With r2SCAN, of the electrons alone, at long wavelengths, we obtain for LiMo₂O₈Tb [No. 5] an index of refraction of 2.012 and a double refraction of 0.016.

With r2SCAN, harmonic, we obtain for AsNb₃Te₃ [No. 176] a tellurium mean force constant ⟨F⟩ calculated with r2SCAN of 141 N/m.

With r2SCAN+rVV10, we obtain for Ba2AgF7 [C2/m] a decomposition energy ΔEd (compound minus competing phases) of 13 meV atom⁻¹.

With DFT (r2SCAN), we obtain for B₂H₆Mg [No. 148] a crystal density of 1.11 g cm⁻³, a decomposition energy ΔEd (compound minus competing phases) of 112 meV atom⁻¹ and a cohesive energy of 3.27 eV/atom.

Calculations on Li2Ti6O13 [C2/m] with hybrid DFT (HSE06) yield a calculated band-gap energy of 4.65 eV. Experimentally, Li2Ti6O13 (C2/m) has a band gap of 3.52 eV (powder).

With DFT (r2SCAN), we obtain for GeK₃Rh [No. 129] a net spin moment of 0.00 Bohr magnetons per atom.

Calculations on Ru₃Si₂Th [No. 191] with DFT-PBE yield a ΔEf of -0.73 eV/atom.

With r2SCAN, of the electrons alone, we obtain for AsHgO₃ [No. 162] a double refraction of 0.315 and an index of refraction of 2.041.

Calculations on columbite-type MgNb₂O₆ (gap: HSE06, wavelength: 589, thickness: 500) with r2SCAN+rVV10 with independent particles and HSE06's gap, where absorption reaches 1 per μm yield an optical absorption edge taken at α = 1 μm⁻¹ of 5.29 eV.

Calculations on MgBCH [No. 31] (carriers: holes, per-atom: 0.05) with DFT-PBEsol yield a Tc at a hole doping level of 0.05 per atom of 23.6 K, an anisotropic Tc at a doping of 0.05 holes per atom of 33.6 K, an electron-phonon coupling constant λ at a doping of 0.05 holes per atom of 0.70 and an electron-phonon-coupling-weighted log-average phonon energy at a hole concentration of 0.05 per atom of 62.7 meV.

Calculations on MoO₁₂Ti₃Y₂ [No. 2] with DFT (r2SCAN) (remark: without LO-TO splitting) yield a highest-frequency Γ mode without LO–TO splitting of 896 cm^-1.

Calculations on BaBrI₃ [No. 8] with hybrid DFT (HSE06) yield a calculated min. direct gap of 2.62 eV.

Calculations on KP₂Re [No. 194] with r2SCAN+rVV10 yield a crystal density of 6.32 g cm⁻³, a decomposition energy ΔEd (compound minus competing phases) of 68 meV atom⁻¹ and a cohesive energy of 4.42 eV/atom.

With hybrid DFT (HSE06), we obtain for CaMg₂N₂ [No. 164] a calculated band-gap energy of 3.26 eV. As measured, it has a band gap of 3.25 eV (powder, optical reflectance).

With phonons alone in r2SCAN, at 300 K, we obtain for Be₄P₄Sc [No. 164] a r2SCAN electron mean free path at 300 K of 10.5 nm.

Calculations on ThAu [Cmcm] with DFT (r2SCAN) yield a mean atomic volume of 26.1 Å^3/atom.

With DFT (r2SCAN), we obtain for NaO₆ReSr₂ [No. 14] (temperature: 300) a maximum directional lattice thermal conductivity at 300 K from the Boltzmann transport equation with r2SCAN of 2.44 W/(m K), a κL (avg., isotopically pure, 300 K, r2SCAN-BTE) of 2.11 W/(m K), a mean fractional phonon linewidth ⟨Γ/ω⟩ at T = 300 K from r²SCAN of 3.5 %, a wave-like tunneling fraction of the lattice thermal conductivity at 300 K calculated with r2SCAN of 15 %, a four-phonon scattering rate of heat-carrying phonons normalized to their total rate at 300 K (Boltzmann equation, r2SCAN functional) of 11 % and a r2SCAN BTE mean free path Λ50 at 50% thermal conductivity accumulation at 300 K of 22.3 nm.

Calculations on GeLi₈O₆ [No. 8] with hybrid DFT (HSE06) yield a ΔEf of -1.95 eV/atom.

With DFT (r2SCAN), we obtain for TaIrSi [Pnma] a crystal density of 15.14 g cm⁻³, a decomposition energy ΔEd (compound minus competing phases) of -172 meV atom⁻¹, a cohesive energy of 7.46 eV/atom and a density of states at the Fermi level of 0.17 per eV per atom.

With DFT (r2SCAN), we obtain for MgPdSe [No. 216] a crystal density of 6.09 g cm⁻³, a decomposition energy ΔEd (compound minus competing phases) of 269 meV atom⁻¹, a cohesive energy of 3.50 eV/atom and a density of states at the Fermi level of 0.09 per eV per atom.

With hybrid DFT (HSE06), we obtain for BiI₃ [No. 63] a calculated min. direct gap of 2.92 eV. Experiment gives BiI3 (R-3) a smallest direct gap of 1.96 eV (single crystal, spectroscopic ellipsometry).

With r2SCAN+rVV10, we obtain for MgO₄W [No. 18] a net spin moment of 0.00 Bohr magnetons per atom.

Calculations on Au₅Cd₂K₃ [No. 65] with DFT (r2SCAN) yield a solar absorptance of a flat surface of 45 %, a Q_LSP (−ε′/ε″) at 555 nm of 0.04, a spectral reflectance at 555 nm of 41 %, a visible light transmittance of a film 10 nm thick of 36 % and a reflectance contrast between polarisations at 555 nm of 19 points.

Calculations on GaNbO₆Pb₂ [No. 5] (no spin) with DFT (r2SCAN) yield a calculated min. direct gap of 2.88 eV.